Simulation summary

Crystal & Symmetry & observed & Method & Cell volume per atom [Å³ per atom] \\
\hline
tetragonal GaIn$_2$AsSb$_2$ & I$\bar{4}$m2, No. 119 & - & PET-OMat-S (machine-learned potential) & 32.0 \\
zinc blende ZnS & F$\bar{4}$3m, No. 216 & volume = 19.78 Å³/atom (diffraction) & r²SCAN & 19.5 \\